First-principles data

At the r2SCAN+rVV10 level, NiN4H6O4 [C2/m] (at 2 GPa) shows a longest Ni bond length in the first coordination shell of 1.887 Å and a (V − V0)/V0 of -11.30 %.
At the PET-OMAD-S (machine-learned potential) level, Cu7Ag [Fm-3m] shows a lowest optical phonon frequency at Γ (imaginary shown as negative) of 91.28 cm-1.
According to DFT-LDA, Co2PtAl4 [R3m] (R3m order with 50% unlike pairs) has a DOS within ~0.4 eV of EF of 0.470 states/eV per atom.
According to DFT (PBEsol), MnCo2Pd4Pt [Fmm2] has a DOS within ~0.2 eV of EF of 1.016 states/eV per atom, a spin polarization near the Fermi level of -66.60 % and a maximum local spin moment of 3.714 μB.
According to revTPSS, SiGe [P3m1] has an electron effective mass of 0.27 m_e.
At the vdW-DF2 level, NiGaSi2O6 [R3] (R3 order with 46% unlike pairs) shows a total magnetic moment per atom of 0.12 μB per atom.
According to DFT (r2SCAN), TaV2MoO6 [R3] (-0.8% biaxial strain in the (0001) plane) (remark: doubtful) has an a-axis lattice constant of 4.941 Å, a unit cell dimension c of 15.11 Å, a density of 7.405 g/cm3, a nearest-neighbor distance averaged over all atoms of 2.015 Å, a shortest bond length from Ta to its first coordination sphere of 2.034 Å and a longest Ta bond length in the first coordination shell of 2.109 Å.
At the DFT (PBEsol) level, ZrNb2SiC4 [P3m1] shows a DOS within ~0.2 eV of EF of 0.213 states/eV per atom.
At the PET-OMat-S (machine-learned potential) level, Fe7Al [Fm-3m] shows a formation enthalpy of 0.00 eV atom⁻¹.
At the PET-OMat-S (machine-learned potential) level, Pb2CaNSb [P4/mmm] shows an incompressibility of 55 GPa.
According to OFR2, AgAu5P [P4/mmm] (at the lattice parameters of MgAu5P) has a DOS within ~0.2 eV of EF of 0.356 states/eV per atom.
At the PET-OMat-S (machine-learned potential) level, PtPd3Ge2 [P-6m2] (remark: without LO-TO splitting) shows a highest optical phonon frequency at Γ of 226 cm-1.
At the SCAN level, BaCu2TiS4 [I222] (at 4.5 GPa) shows a harmonic average of the effective mass of holes over crystal directions of 0.377 m_e.
At the DFT (r2SCAN) level, beta-Ni2P2O7 shows a maximum local spin moment of 1.735 μB.
At the PET-OMat-S (machine-learned potential) level, Mg4SiGe3P2As6 [P1] (uniaxial strain ∥ [001]: -0.75%) shows an E_strained − E_unstrained of 0.336 meV/atom and a uniaxial tensile stress (negative in compression) of -0.559 GPa.
According to DFT (r2SCAN), SrRuS3 [Pnma] (remark: doubtful) has a volume per atom of 20.3 Å^3/atom.
According to DFT (r2SCAN), PbHg4S5 [I-4m2] has a computed band gap of 0.43 eV.
At the HSEsol level, Hf6Zn4InPb [I4/mmm] (+3% biaxial strain in the (001) plane, other dimensions held) shows a DOS within ~0.4 eV of EF of 0.583 states/eV per atom.
According to mBJ, Bi2WO6 [C2/m] (uniaxial strain ∥ [010]: -1.5%) has an electron effective mass of 1.17 m_e.
At the hybrid DFT (HSE06) level, Al6MoO12 [R-3] shows a formation enthalpy of -2.73 eV atom⁻¹.
At the hybrid DFT (HSE06) level, Ba3CaS4 [Pmma] shows a formation enthalpy of -2.24 eV atom⁻¹.
At the DFT (r2SCAN) level, Ca2Zr2N5 [P4/mmm] shows a computed band gap of 0.00 eV.
At the MS-PBEl level, rock-salt HgO (relaxed from the rocksalt structure) shows a volume per atom of 14.8 Å^3/atom. In experiments on HgO (Imm2), the volume is 16.13 Å³/atom (diffraction).
According to DFT (PBEsol), RbNa5As2 [P3m1] has a formation enthalpy of -0.36 eV atom⁻¹.